{"formula": "Ag1 La5 Zn4(110) surface", "sg": "P4/mmm, No. 123", "case": "5.3 Å slab", "xc": "HSE12s", "theoretical VBM–CBM gap [eV]": 0.00}
{"formula": "Ge2 La1 Ni1(001) surface", "sg": "Pnma, No. 62", "case": "15.7 Å slab", "xc": "DFT-PBEsol", "theoretical VBM–CBM gap [eV]": 0.00}
{"formula": "Na2TiTeO6", "sg": "R-3", "case": "(11-20) surface, 10.8 Å film", "xc": "N12", "theoretical VBM–CBM gap [eV]": 2.04}
{"formula": "tin monoxide (SnO)", "sg": "Pca2_1, No. 29", "case": "freestanding sheet, layer count 1", "xc": "DFT-HSE06", "theoretical VBM–CBM gap [eV]": 3.53, "experiment": "SnO (P4/nmm): optical gap 4.2 eV (nanostructure, 1 layer, electron energy-loss onset)"}
{"formula": "Be1 Mg1 Se2(110) surface", "sg": "I-42d, No. 122", "case": "8.0 Å slab", "xc": "DFT-r2SCAN", "theoretical VBM–CBM gap [eV]": 3.62}
{"formula": "Cr1 F6 Na1 Rb2", "sg": "Fm-3m, No. 225", "xc": "HISS", "theoretical VBM–CBM gap [eV]": 7.37}
{"formula": "As2 Ga3 P1(100) surface", "sg": "C2, No. 5", "case": "5.9 Å slab", "xc": "MS0", "theoretical VBM–CBM gap [eV]": 0.48}
{"formula": "ordered Y2HfAs2.5P0.5", "sg": "Cm, No. 8", "xc": "DFT-r2SCAN", "theoretical VBM–CBM gap [eV]": 0.00}
{"formula": "RbKPtTe2", "sg": "Imm2", "xc": "DFT-HSE06", "theoretical VBM–CBM gap [eV]": 1.62}
{"formula": "Ru4IrNiAl4", "sg": "P4mm", "case": "(110) surface, 4.1 Å film", "xc": "DFT-HSE06", "theoretical VBM–CBM gap [eV]": 0.00}
{"formula": "ordered In0.6Ga0.4As0.2Sb0.8(100) surface", "sg": "Imm2, No. 44", "case": "4.4 Å slab", "xc": "r2SCAN+D4", "theoretical VBM–CBM gap [eV]": 1.03}
{"formula": "ordered PbS0.2Se0.4Te0.4", "sg": "Immm, No. 71", "xc": "vdW-DF2", "theoretical VBM–CBM gap [eV]": 0.40}
{"formula": "Sn3S4Se2", "sg": "R3", "xc": "MS-PBEl", "theoretical VBM–CBM gap [eV]": 1.53}
{"formula": "Mg5 Zn1", "sg": "P4/mmm, No. 123", "xc": "DFT-r2SCAN", "theoretical VBM–CBM gap [eV]": 0.00}
{"formula": "Pd1 Rh5(110) surface", "sg": "P4/mmm, No. 123", "case": "3.8 Å slab", "xc": "DFT-HSE06", "theoretical VBM–CBM gap [eV]": 0.00}
{"formula": "ordered HfSi0.5Ge0.5O4", "sg": "I-4m2, No. 119", "xc": "DFT-r2SCAN", "theoretical VBM–CBM gap [eV]": 5.62}